DFT results

compound	symmetry	method	remark	result	measured
Ti2Au5O	P-3m1	the learned potential PET-MAD, at its own relaxed structure and not DFT's	-	volume V after geometry optimisation with a machine-learned force field 15.68 Å³/atom; ML-potential energy of formation for structures optimised with the same potential -0.775 eV/atom; formation energy with respect to competing phases, with relaxations and energies from the same ML interatomic potential 134 meV atom⁻¹	-
α-lead(II) fluoride	-	HSE06	-	high-frequency dielectric constant ε_∞ 3.17; minimum optical vibrational frequency 24 cm-1; highest phonon frequency 371 cm-1	PbF2 (fluorite, Fm-3m): electronic permittivity = 2.9 (approximate value)
cubic Ni3ZrH4	P-43m	r2SCAN	-	volume 8 Å³/atom	-
rhombohedral InLaH6	R-3	r²SCANh	-	calculated smallest direct band-gap energy E_g,dir 3.46 eV; density ρ 5.09 g/cm³	-
tetragonal CrNi2LiO4	I4/mmm	a learned potential, at 300 K with vibrations, on a structure that the potential relaxed and DFT didn't	-	finite-temperature volume V at room temperature (MLIP, vibrations included) 8.84 Å³/atom	-
Br2O	I41/amd	r²SCAN+rVV10	-	density ρ 4.18 g/cm³; decomposition energy (negative if stable) 286 meV atom⁻¹; energy of cohesion 1.67 eV/atom	-
rhombohedral Li2Ge2Br3Cl3	R3	HSE06	-	calculated bandgap 4.4 eV	-
tetragonal AlMg2LiTe4	I-4	at 0 K, r²SCAN+rVV10	-	largest clamped electro-optic coefficient 1.72 pm/V; clamped (n³r)_max 20.9 pm/V; maximum ratio of clamped n³r to the dielectric constant in the field direction 2.80 pm/V	-
rhombohedral BaLiCl3	R-3c	r2SCAN	-	enthalpy of formation -2.6 eV/atom	-
CaPdSb	Pnma	PBE	-	net magnetic moment μ 0.0 μB/atom	-
triclinic VGa2TlSe6	P1	r²SCAN+rVV10	without LO-TO splitting	highest optical phonon frequency at Γ 386 cm-1	-
anti-NiAs-type niobium mononitride	-	r2SCAN	-	volume 11 Å³/atom	volume = 10.55 Å³/atom (diffraction)
SrZrO3	P4mm	r2SCAN	-	calculated bandgap 3.9 eV	-
tetragonal InNaTe2	I4/mcm	the Wannier-Mott model (on r²SCAN's masses and permittivity)	-	Wannier exciton Bohr radius a_X 24.5 Å; exciton binding energy in the hydrogenic Wannier model 0.036 eV	-
orthorhombic copper gallium telluride (CuGaTe2)	C222	r²SCAN+rVV10	-	net magnetic moment μ 0.0 μB/atom	-
monoclinic La4BiO9S3H	P21/c	r2SCAN	-	density ρ 5.67 g/cm³; decomposition energy (negative if stable) 12 meV atom⁻¹; energy of cohesion 5.67 eV/atom	-